DFT results

Sc2Ag2C, (11-20) film, about 10 Å thick (on the ordered crystal's own axes), with Hf for the outermost Sc by hybrid DFT (HSE06) → theoretical band gap 0.00 eV
TbPt2In (P63/mmc) by hybrid DFT (HSE06) → theoretical band gap 0.00 eV
zinc-blende magnesium sulphide by DFT (r2SCAN) → theoretical band gap 4.15 eV
EuAuAs (P63/mmc) by hybrid DFT (HSE06) → theoretical band gap 0.00 eV [observed: band gap 0 eV (metallic, no gap)]